Calculated properties

formula & symmetry & case & method & remark & result & lab value \\
\hline
AsCrGeO$_6$ & P4$_2$nm & - & r2SCAN+U & - & cell volume per atom 9.4 Å^3/atom & - \\
Al$_2$HfTa$_5$ & P$\bar{4}$m2 & - & r2SCAN meta-GGA & - & ρ 13.25 g/cm^3; signed distance to the hull of all other phases (positive above) 121 meV/atom; cohesive energy per atom 6.79 eV atom⁻¹; DOS(E$_F$) 1.15 per eV per atom & - \\
Bi2O4F & C2/c & - & r2SCAN+rVV10 & - & ρ 8.28 g/cm^3; signed distance to the hull of all other phases (positive above) 258 meV/atom; cohesive energy per atom 3.60 eV atom⁻¹; DOS(E$_F$) 0.20 per eV per atom & - \\
BiClHgO$_2$ & Pnma & - & r2SCAN+rVV10 & - & bulk modulus 40 GPa & - \\
AsCdP & I2$_1$2$_1$2$_1$ & temperature: 600, bands: hse06, carriers: holes, doping: 19 & perturbation theory (r2SCAN) & - & ion-clamped dielectric constant passed to AMSET 11.0 & - \\
Sc2ZnAl & Fm-3m & (331) surface & r2SCAN+rVV10 & - & E$_{surf}$ 1.71 J m-2 & - \\
Fe3Se & Pmmn & - & r2SCAN meta-GGA & - & enthalpy of formation -0.10 eV atom⁻¹ & - \\
Al$_2$Mg$_2$N$_4$Sr & P4/m & - & HSE06 hybrid DFT & without LO-TO splitting & top zone-centre optical mode 825 cm^-1 & - \\
AuGa$_2$Ge$_7$Ir$_8$Ta$_9$ & I$\bar{4}$m2 & - & HSE06 hybrid DFT & - & theoretical smallest direct gap 1.66 eV & - \\
SrLu3AlSiO9 & P21/c & - & r2SCAN meta-GGA & - & ρ 6.75 g/cm^3; signed distance to the hull of all other phases (positive above) 35 meV/atom; cohesive energy per atom 6.79 eV atom⁻¹ & - \\
C$_2$Hf$_3$Tl & P6$_3$/mmc & - & DFT (PBEsol) & - & ρ 13.49 g/cm^3; signed distance to the hull of all other phases (positive above) -10 meV/atom; DOS(E$_F$) 0.24 per eV per atom & - \\
Cu2CeSrO4 & C2/m & - & r2SCAN+U & - & ρ 5.05 g/cm^3; signed distance to the hull of all other phases (positive above) 27 meV/atom & - \\
AsMgNTh & P4/nmm & - & r2SCAN meta-GGA & - & cell volume per atom 20.2 Å^3/atom & - \\
HoLiSe$_2$ & R$\bar{3}$m & carriers: electrons & a model fitted to full electron-phonon transport (PBEsol, on bands fitted to HSE06's) & - & optimized power factor S²σ for electron doping (directional mean, model calibrated on full matrix elements) 11 μW/(cm K²) & - \\
CuKO$_2$ & Cmcm & - & r2SCAN+U & - & cell volume per atom 19.6 Å^3/atom & volume = 17.39 Å³/atom (diffraction) \\
Hg$_3$S$_4$Zn & I$\bar{4}$2m & temperature: 300 & r2SCAN+rVV10 & - & max. principal κ$_L$ (300 K, BTE, r2SCAN) 0.48 W/m·K; Tr(κ$_L$)/3 of the isotopically pure material at 300 K (BTE, r2SCAN functional) 0.46 W/m·K; relative weight of four-phonon processes in the scattering of heat-conducting phonons at 300 K (r2SCAN Boltzmann transport) 45.0 %; phonon mean free path at 50% cumulative lattice thermal conductivity at 300 K (BTE, r2SCAN) 5.4 nm; lattice thermal conductivity κ$_a$ at 300 K from r2SCAN BTE calculations 0.48 W/m·K; component of the lattice thermal conductivity tensor along b at 300 K (DFT-r2SCAN, BTE) 0.48 W/m·K & - \\
CuNa$_2$O$_4$Ti & P$\bar{1}$ & - & r2SCAN+U & - & ρ 4.28 g/cm^3; signed distance to the hull of all other phases (positive above) 30 meV/atom & - \\
Hf2Si3 & I-4m2 & (116) surface & r2SCAN+rVV10 & - & E$_{surf}$ 2.05 J m-2 & - \\
InLiPtTi & F$\bar{4}$3m & - & r2SCAN meta-GGA & - & enthalpy of formation -0.75 eV atom⁻¹ & - \\
As4S5 & P21/m & - & DD-r2SCANH with spin-orbit coupling & - & DD-r²SCANH E$_g$(min. direct) − E$_g$(fundamental) 0.28 eV & - \\
IrTe2 & P-3m1 & - & r2SCAN, from the Fermi surface & - & r2SCAN mean plasma frequency ω$_p$ 5.02 eV & plasma energy = 4.84 eV (single crystal, in the basal plane, 300 K, reflectance) \\
Al$_2$GaOsReSi & C2 & - & HSEsol & - & ε$_s$ 40.0 & - \\
MgO$_4$W & C2/m & - & r2SCANh & - & ε$_s$ 6.6 & MgO4W (P2/c): static permittivity = 18 (298 K, eps22 component, 5-500 kHz) \\
Cs$_3$F$_6$Nb$_2$O$_6$Ta & Pc & - & r2SCAN meta-GGA & - & signed distance to the hull of all other phases (positive above) 12 meV/atom & - \\
Cu$_3$Ge & I4/mmm & - & r2SCAN meta-GGA & - & ρ 8.86 g/cm^3; signed distance to the hull of all other phases (positive above) 34 meV/atom; cohesive energy per atom 3.85 eV atom⁻¹; DOS(E$_F$) 0.26 per eV per atom & - \\
Co$_4$Fe$_3$Mn$_2$ & I4/mmm & - & r2SCAN meta-GGA & - & modulus of rigidity 107 GPa; Young's modulus (Y) 264 GPa & - \\
B$_7$V$_3$ & P6/m & (12$\bar{3}$1) slab & r2SCAN meta-GGA & - & E$_{vac}$ − E$_F$ 4.79 eV & - \\
Al$_3$As$_4$Ga & P6$_3$mc & - & r2SCAN+rVV10 & - & magnetic moment per atom 0.00 μB/atom & - \\
Li$_2$O$_{24}$PdSc$_4$Si$_8$ & P$\bar{1}$ & - & HSE06 hybrid DFT & - & theoretical bandgap energy 3.51 eV & - \\
2H-MoS2 & P63/mmc & - & G0W0 with spin-orbit coupling & - & theoretical bandgap energy 1.40 eV & - \\
K2Pt2Ge & P-3m1 & - & r2SCAN meta-GGA & - & ρ 5.28 g/cm^3; signed distance to the hull of all other phases (positive above) 75 meV/atom; cohesive energy per atom 3.71 eV atom⁻¹; DOS(E$_F$) 0.45 per eV per atom & - \\
Be2GeSiN4 & Pmn21 & - & G0W0@r2SCAN (with r2SCAN's spin-orbit coupling added) & - & minimum vertical band gap from one-shot GW with spin-orbit coupling 6.50 eV; theoretical minimum direct gap minus fundamental gap from G0W0 with spin-orbit coupling 0.00 eV & - \\